{"compound": "Rh2CuAl3", "space_group": "P2/m", "method": "HSE06", "theoretical VBM–CBM gap [eV]": 0.00}
{"compound": "Sr2Ca2SbBiO", "space_group": "I4mm, No. 107", "method": "vdW-DF3-opt2", "theoretical VBM–CBM gap [eV]": 0.83}
{"compound": "Hf4GeC2Bi", "space_group": "P-6m2, No. 187", "system": "(11-20) surface plane, 5.0 Å thick", "method": "HSE06", "theoretical VBM–CBM gap [eV]": 0.00}
{"compound": "SrSe", "space_group": "P63/mmc, No. 194", "method": "GLLB-SC", "theoretical VBM–CBM gap [eV]": 3.86, "experiment": "SrSe (Fm-3m): band gap 3.81 eV (single crystal, optical spectra)"}